Calculated properties

* Ba2ZrSnO6 (Fm-3m), -1.5% uniaxial strain along [111]: rigid-ion Morse (force field) mean atomic volume 14 Å3/atom
* ordered Zr0.5Ti0.5H (Pmmm): PET-OMAD-S (machine-learned potential) wavenumber of the lowest-lying optical phonon at the Brillouin zone centre (negative if imaginary) 162.0 cm^-1
* PtCuAl4 (P4/mmm): r2SCAN DOS within ~0.2 eV of E_F 0.336 states/eV per atom
* gallium selenide (I4/mcm), -1.2% uniaxial strain along [110]: PBEsol calculated electronic band gap 0.0 eV; vs expt.: unstrained GaSe (phase not stated): band gap = 2.13 eV (0 K)
* Ba2SrTi3O9 (Cmmm), +3% biaxial strain in the (001) plane: PBEsol unit-cell parameter a 5.759 Å, unit-cell edge length b 17.25 Å, c 3.877 Å, volumetric mass density 5.602 g/cm^3, average nearest-neighbor distance 2.147 Å, minimum first-shell distance around O 1.939 Å
* ordered Hg0.25Zn0.75S (P-4m2), +2.4% biaxial strain in the (001) plane, other dimensions held: CHGNet 0.3.0 (machine-learned potential) (remark: without LO-TO splitting) maximum zone-center phonon frequency (no LO-TO splitting) 273 cm^-1
* Ga2Ir (P4/mmm): PBEsol wavenumber of the lowest-lying optical phonon at the Brillouin zone centre (negative if imaginary) 105.1 cm^-1
* GeO2 (Fm-3m): rigid-ion Morse (force field) mean atomic volume 9 Å3/atom; vs expt.: GeO2 (P42/mnm): volume = 9.21 Å³/atom (diffraction)
* TiV2NbO8 (Immm), +2.25% shear strain between [100] and [001]: PBEsol net magnetization 0.2 μB/atom
* Si2CGe (Cm), +1% uniaxial strain along [100]: PBE unit-cell parameter a 11.06 Å, unit-cell edge length b 3.109 Å, c 11.23 Å, volumetric mass density 3.909 g/cm^3, average nearest-neighbor distance 2.077 Å, minimum first-shell distance around Si 1.902 Å
* GdNb2Fe10 (Immm): PBE+U net magnetization 0.9 μB/atom
* V3S2 (R32): TPSS DOS within ~0.2 eV of E_F 1.168 states/eV per atom
* M'-YTaO4 (P2/c): MACE-MPA-0+D3(BJ) (machine-learned potential) energy relative to the P-4m2 phase -212.5 meV per atom
* CuAgBrI (R3m): PBE (remark: doubtful) mean atomic volume 30 Å3/atom
* BaMnSb2 (I4/mmm), -1.5% uniaxial strain along [001]: PBEsol net magnetization 0.0 μB/atom
* ordered Sn0.5Ge0.5S0.5Se0.5 (P21/m), -1.5% biaxial strain in the (001) plane, other dimensions held: rev-vdW-DF2 calculated E_g^dir 0.821 eV
* tritungsten carbide (Pnma), -1.6% biaxial strain in the (010) plane: LAK calculated electronic band gap 0.0 eV
* cubic perovskite CsCdF3 (Pm-3m), -0.8% biaxial strain in the (001) plane: PBEsol mean atomic volume 18 Å3/atom
* ordered Hf0.25Zr0.75O2 (Amm2): LDA calculated E_g^dir 4.158 eV
* wurtzite SiGe (P63mc): PBE incompressibility 71 GPa
* As3N5 (Imm2), -2.4% biaxial strain in the (100) plane: LDA calculated E_g^dir 1.564 eV
* Hg6SSe5 (R3): Stillinger-Weber (force field) elastic stiffness c44 17.72 GPa, Hill-averaged Poisson ratio 0.338, aggregate compressional wave velocity V_P 3.134 km/s, transverse elastic wave velocity in the polycrystal 1.549 km/s, Debye temperature from elastic constants 171.3 K
* Tl2BiSbS4 (C2/m): PET-OMAD-S (machine-learned potential) mean atomic volume 25 Å3/atom
* hafnium (Im-3m): optB88-vdW mean atomic volume 22 Å3/atom; vs expt.: Hf (P63/mmc): volume = 22.35 Å³/atom (diffraction)